Computed values

cubic PMW, fixed Ba2MgWO6 cell
functional: PBEsol
me*: 0.98 m0

Li2MgO2 (P-3m1, #164)
functional: PBE+D4
me*: 0.52 m0

Cs2AgSbCl6 double perovskite (Fm-3m)
functional: r2SCAN
me*: 0.36 m0

BeZnS2 (P3m1), +2% uniaxial strain along [0001]
functional: LDA (VWN)
me*: 0.48 m0

cuprite dicopper oxide, 4 GPa
functional: TPSS
me*: 0.94 m0
expt.: Cu2O (Pn-3m) at ambient pressure: electron mass = 1 m_e

zinc blende ZnS (F-43m, #216), +3% equibiaxial strain in (001), other strain components zero
functional: PBE
me*: 0.17 m0
expt.: unstrained ZnS (zincblende, F-43m): electron mass = 0.3 m_e (298 K)

rock-salt SrTe (Fm-3m), -1.2% biaxial strain in the (110) plane
functional: PBE
remark: doubtful
me*: 0.36 m0

gallium(III) phosphide
functional: MS2
me*: 0.33 m0
expt.: electron mass = 0.25 m_e (n-type, cyclotron mass, B along [100], pulsed-field cyclotron resonance)

Al2BeC2 (P-3m1, #164)
functional: WC
me*: 0.38 m0

2H-LiNbS2, 3 GPa
functional: TASK
me*: 0.55 m0

CuAu-ordered In0.5Ga0.5P (P-4m2, #115), biaxially strained by +1% in the (001) plane
functional: AM05
me*: 0.08 m0
expt.: In0.5Ga0.5P (alloy, F-43m): electron mass = 0.092 m_e (film, optically detected cyclotron resonance)

boron subphosphide (R-3m, #166), biaxially strained by -1.2% in the (0001) plane
functional: vdW-DF-C09
me*: 0.38 m0

ordered CdS0.5Se0.5 (P-4m2, #115), biaxially strained by -1.6% in the (001) plane
functional: WC
me*: 0.07 m0

thallium(I) hexafluorosilicate (Fm-3m, #225)
functional: PBE
me*: 0.57 m0

cubic trilithium antimonide, uniaxial strain ∥ [110]: +1.6%, transverse dimensions constant
functional: GLLB-SC
remark: doubtful
me*: 0.36 m0

magnesia
functional: PBE
me*: 0.34 m0

ordered MgTe0.25Se0.75 (Cm, #8)
functional: GLLB-SC
me*: 0.25 m0

orthorhombic iron disulphide, 15 GPa
functional: PBEsol
remark: doubtful
me*: 1.42 m0

B2GaN2P (I-4m2, #119), +3.6% equibiaxial strain in (001), other strain components zero
functional: LDA
remark: doubtful
me*: 0.42 m0

zinc blende Si0.5Ge0.5, 1.5 GPa
functional: PBEsol
me*: 0.26 m0

half-Heusler NiSbY
functional: PBEsol
remark: doubtful: the gap is so narrow that the bands may be inverted
me*: 0.75 m0

zinc-blende InP (F-43m)
functional: PW91
me*: 0.05 m0
expt.: electron mass = 0.077 m_e (at Γ)

CuAu-ordered Ga0.5Al0.5As (P-4m2, #115), ε_[001] = +0.8%, uniaxial
functional: PBEsol
remark: doubtful
me*: 0.07 m0

tetragonal germanium(IV) sulfide (I-42d, #122)
functional: PBE
remark: doubtful
me*: 1.15 m0

Li8I7Cl (Fm-3m)
functional: PBEsol
me*: 0.40 m0

scandium orthoborate (R-3c, #167), fixed LuBO3 cell
functional: vdW-DF-cx
me*: 1.76 m0

3C-SiC (F-43m), -1% uniaxial strain along [110]
functional: LDA
me*: 0.28 m0
expt.: unstrained SiC (zincblende, F-43m): electron mass = 0.31 m_e

wurtzite boron monophosphide (P6_3mc, #186), biaxially strained by +0.8% in the (11-20) plane
functional: PBE
me*: 0.35 m0
expt.: unstrained BP (zincblende, F-43m): electron mass = 0.67 m_e (300 K)

CaNSbSr2 (P4/mmm, #123)
functional: LAK
me*: 0.16 m0

A-type lanthanum(III) oxide, uniaxial strain ∥ [0001]: -3.6%, transverse dimensions constant
functional: WC
me*: 1.21 m0

Al2AsGaP2 (I-4m2, #119)
functional: PBEsol+D3(BJ)
remark: doubtful
me*: 0.32 m0

germanium carbide (R-3m, #166)
functional: PBEsol
me*: 0.30 m0